Calculated properties

Cu2N2C2SO (space group Pm)
functional: SevenNet-l3i5+D3(BJ) (machine-learned potential)
remark: doubtful: it relaxed to a cell whose proportions differ from the given one's by over 8%
formation energy: -0.01 eV per atom

Sn2TiTe2Se4 (space group C2/m), -2% biaxial strain in the (001) plane
functional: HSE
calculated band gap: 0.00 eV

O1-NiO2, started as C2/m
functional: GAM
remark: doubtful: it includes the strain energy of another functional's geometry
energy relative to the P-3m1 structure: -0.01 meV/atom

CaAuSb (space group P6_3mc)
functional: HSE
remark: doubtful: it includes the strain energy of another functional's geometry
formation energy: -0.89 eV per atom

TiTa4Mo (space group F-43m)
functional: PET-OMat-S (machine-learned potential)
volume: 18.6 Å³ per atom

Cu2In2SSe3 (space group P1)
functional: r²SCAN
remark: doubtful: the gap is so narrow that the bands may be crossed or inverted
calculated band gap: 0.14 eV
experiment: CuInSe1.5S0.5 (alloy, I-42d): band gap 1.1 eV (film, 295 K, optical transmission)

Sc4Ag2ZnAl (space group R-3m)
functional: HSE03
bulk modulus: 81 GPa

Cd3Ga3Si2SbO14 (space group P321)
functional: GGA-PBEsol
remark: doubtful: two programs disagree under PBEsol
hole mass (harmonic mean over directions): 3.335 m_e

A15 Ta3Au (space group Pm-3n), -1% biaxial strain in the (111) plane
functional: EAM (force field)
energy relative to the unstrained cell: 1.965 meV/atom
mean in-plane stress, positive in tension: -1.668 GPa

Sc2TiInO6 (space group R3)
functional: r²SCAN
net magnetic moment: 0.10 μB per atom

CuC2N3 (space group Pnma), -2% biaxial strain in the (001) plane
functional: GGA-PBEsol
remark: doubtful
hole mass (harmonic mean over directions): 1.170 m_e

Ni2CuSn4 (space group R-3m)
functional: optPBE-vdW
formation energy: -0.13 eV per atom